Computed values

Crystal	Symmetry	measured	Functional	Result
CoRu2S4	R3m	-	r2SCAN, with independent particles	imaginary part of the film's refractive index at 193 nm 1.59; index of refraction of the film at 193 nm 1.89
Ga$_{2}$TeSe$_{2}$	I4$_{1}$md	-	AMSET without the carriers' screening of phonons (r2SCAN's bands fitted to HSE06's, with spin-orbit coupling)	AMSET hole drift mobility at T = 600 K 11 cm²/Vs; AMSET-calculated p-type power factor maximized over carrier concentration at 600 K 3.4 μW/(cm K²); Seebeck coefficient calculated with AMSET at 600 K and a hole concentration of 10¹⁹ cm⁻³ 350 μV K⁻¹; maximum p-type thermoelectric figure of merit at 600 K (assumed κ$_{L}$) 0.18; AMSET hole mobility along the second-best axis at 600 K 13 cm²/Vs; hole POP scattering rate at 600 K (undoped crystal) 147.6 per ps
Mg$_{2}$MnSnO$_{6}$	R3	-	HSE06	theoretical energy band gap 4.15 eV
LiGeSbTe$_{3}$	P3m1	-	r2SCAN+rVV10	formation energy -0.34 eV atom⁻¹
GdMoO5	P21/c	-	r2SCAN	bulk modulus 72 GPa
FeC$_{3}$O$_{3}$S	P$\bar{1}$	volume = 17.12 Å³/atom (180 K, diffraction)	r2SCAN	mean atomic volume 17.6 Å³ per atom
CaSnO3	R-3	-	rev-vdW-DF2	net magnetization 0.00 μ_B/atom
alpha-BaCu$_{2}$Se$_{2}$	-	-	AMSET without the carriers' screening of phonons (r2SCAN's bands fitted to HSE06's, with spin-orbit coupling)	AMSET hole drift mobility at T = 900 K 7 cm²/Vs; AMSET-calculated p-type power factor maximized over carrier concentration at 900 K 5.7 μW/(cm K²); Seebeck coefficient calculated with AMSET at 900 K and a hole concentration of 10¹⁹ cm⁻³ 403 μV K⁻¹; maximum p-type thermoelectric figure of merit at 900 K (assumed κ$_{L}$) 0.35; AMSET hole mobility along the second-best axis at 900 K 5 cm²/Vs; hole POP scattering rate at 900 K (undoped crystal) 298.8 per ps